MGGAC predicts that HfTaRu2O8 [#12] has a magnetic moment of 0.25 μB per atom. DFT (LDA) gives cubic CaVO3 [#221] (remark: doubtful) a magnetic moment of 0.04 μB per atom. DFT (LDA) predicts that HgFe [#123] (remark: not the ground state) has a magnetic moment of 0.00 μB per atom. hybrid DFT (HSE06) predicts that CrMnPt4Al2 [#123] (in the CrMnRh4Al2 lattice) has a magnetic moment of 1.14 μB per atom. WC predicts that MoCo4Pt [#216] has a magnetic moment of 0.46 μB per atom. TM predicts that USiS [#129] has a magnetic moment of 0.59 μB per atom. DFT (r2SCAN) gives Ba2NiO3F [#129] a magnetic moment of 0.14 μB per atom. rVV10 gives C14H20MnN2O10 [P-1] a magnetic moment of 0.11 μB per atom. DFT (r2SCAN) gives MgMnCu4Zn2 [P4/mmm] (-1.5% biaxial strain in the (100) plane) a magnetic moment of 0.00 μB per atom. MS-B86bl predicts that Mn2FeGa [#123] has a magnetic moment of 1.74 μB per atom. When Mn2FeGa (tetragonal Heusler (D0_22-type), I4/mmm) is measured, the saturation moment per atom is 0.1775 μB (5 K, magnetometry). DFT (r2SCAN) gives BaCo3Ni2 [P6/mmm] (on the lattice of BaRh3Ni2) a magnetic moment of 1.09 μB per atom. HSEsol predicts that LiCrS2 [#12] (pressurized to 6 GPa) has a magnetic moment of 0.00 μB per atom. hybrid DFT (HSE06) predicts that Sc3FeS6 [R-3] (spins alternating (0001) planes) has a magnetic moment of 0.10 μB per atom. rev-vdW-DF2 gives MnRhCl6 [#5] (ferromagnetic alignment) a magnetic moment of 0.50 μB per atom. DFT-PBEsol gives Fe3InSn2 [#191] (pressurized to 16 GPa) a magnetic moment of 0.00 μB per atom. DFT-PBEsol predicts that Fe2Ru9Cu [#123] ((001) plane strained biaxially by +0.75%) has a magnetic moment of 0.08 μB per atom.